Calculated properties

PtCoO2 [R-3m]
functional: revPBE
N(E) within ~0.2 eV of EF: 0.167 states/eV per atom
mean magnitude of the group velocity on the Fermi surface: 6.266 10⁵ m/s

AlCNbSi [R3m]
functional: SevenNet-l3i5 (machine-learned potential)
remark: doubtful: it relaxed to a cell whose proportions differ from the given one's by over 8%
mean atomic volume: 13.2 Å^3/atom

L12 Pt3Ag [Pm-3m], +1.5% biaxial strain in the (110) plane
functional: DFT (LDA)
lowest Γ-point phonon frequency excluding acoustic modes (imaginary reported as negative): 121.0 cm^-1

CuPt-ordered GaInSb2
functional: TPSS
calculated E_gap: 0.00 eV
experiment: Ga0.5In0.5Sb (alloy, F-43m): band gap 0.34 eV

wurtzite CdSe [P63mc], +2% uniaxial strain along [0001]
functional: bond-order (force field)
mean atomic volume: 27.9 Å^3/atom
experiment: unstrained CdSe (P63mc): volume 28.05 Å³/atom (diffraction)

L12 Pt3Sn
functional: MS2
N(E) within ~0.2 eV of EF: 0.301 states/eV per atom
mean magnitude of the group velocity on the Fermi surface: 3.271 10⁵ m/s

BiCl6Cs3 [Fm-3m]
functional: rSCAN
calculated E_gap: 4.39 eV

Mn2Ni [P4/nmm]
functional: optB86b-vdW
mean atomic volume: 10.6 Å^3/atom